## LaIr$_{2}$AlSi (I4mm)
GGA-PBE results
net spin moment: 0.0 μ_B/atom

## CoO (P63/mmc)
r²SCAN+U results
enthalpy of formation: -1.2 eV per atom
measured: CoO (Fm-3m): formation enthalpy = -237.9 kJ/mol

## CuCoSe$_{2}$Br$_{4}$ (C2)
r²SCAN+rVV10 results
net spin moment: 0.0 μ_B/atom

## Ra2NiCoO6 (R-3m)
r²SCAN results
enthalpy of formation: -1.8 eV per atom

## lithium metaborate (Cc)
GW (G0W0@r²SCAN) results
calculated bandgap energy: 11.8 eV
measured: LiBO2 (P21/c): optical gap = 7.56 eV (vacuum-UV transmission cutoff)

## Ca(NH2)2 (I41/amd)
r²SCAN+rVV10 results
calculated min. direct gap: 3.29 eV

## hexagonal tungsten monocarbide
r²SCAN+rVV10 results
net spin moment: 0.0 μ_B/atom

## KBaBi (P4/nmm)
r²SCAN results
net spin moment: 0.0 μ_B/atom

## LiCr(CO$_{3}$)$_{2}$ (R$\bar{3}$)
r²SCAN+U results
calculated min. direct gap: 3.44 eV

## Li$_{2}$Ra$_{2}$AcN$_{3}$ (P3m1)
rev-vdW-DF2 results
enthalpy of formation: -0.6 eV per atom

## NdZn$_{3}$As$_{3}$ (P6$_{3}$/mmc)
r²SCAN results
average volume per atom: 22 Å³/atom

## ordered K$_{2}$SbBr$_{1.5}$Cl$_{4.5}$ (P$\bar{1}$)
HSEsol results
calculated min. direct gap: 0.86 eV
calculated E$_{gap}$ with SO coupling: 0.70 eV
crystal density: 2.89 g/cm^3
energy relative to competing phases: 16 meV per atom